an optimally tuned hybrid with spin-orbit coupling predicts that monoclinic HfSe2S (P2_1/m) has a theoretical band gap of 1.22 eV.
r2SCAN+rVV10 gives monoclinic Ni3Cu4Zn (C2/m) a theoretical band gap of 0.00 eV.
DFT-r2SCAN predicts that orthorhombic Sc4NiCuSi6 (Fmm2) has a theoretical band gap of 0.00 eV.
DFT-HSE06 gives cubic perovskite CaZrO3 a theoretical band gap of 4.88 eV.
r2SCAN+rVV10 gives AgMgF3 (R-3c) a theoretical band gap of 2.72 eV.
DFT-HSE06 predicts that tetragonal CdZnTe2 (I-42d) has a theoretical band gap of 1.79 eV.
DFT-HSE06 predicts that triclinic HgGe15Si16S48 (P1) has a theoretical band gap of 2.45 eV.
evGW0 gives tetragonal BaSr3Ti4O12 (I4mm) a theoretical band gap of 4.05 eV. In experiments on Ba0.25Sr0.75TiO3 (alloy, Pm-3m), the band gap is 3.4 eV (film, UV-vis spectrophotometry).
G0W0 with spin-orbit coupling predicts that rhombohedral BaSrO2 (R-3m) has a theoretical band gap of 4.58 eV.
DFT-HSE06 predicts that orthorhombic Cu2MgSiSe2S2 (Pmn2_1) has a theoretical band gap of 2.42 eV.
DFT-HSE06 gives Sc4TiN4 (I4/m) a theoretical band gap of 0.00 eV.
DFT-r2SCAN predicts that monoclinic TlIn5S6 (P2_1/m) has a theoretical band gap of 1.35 eV.
DFT-HSE06 predicts that cubic HgZn3Te4 (P-43m) has a theoretical band gap of 1.60 eV.
r2SCANh gives triclinic AgCu15Zn8Si8S32 (P1) a theoretical band gap of 2.52 eV.
DFT-HSE06 predicts that rhombohedral Mg3TeO6 (R-3) has a theoretical band gap of 5.23 eV.
DFT-HSE06 predicts that V3Si2O8 (P21/c) has a theoretical band gap of 1.71 eV.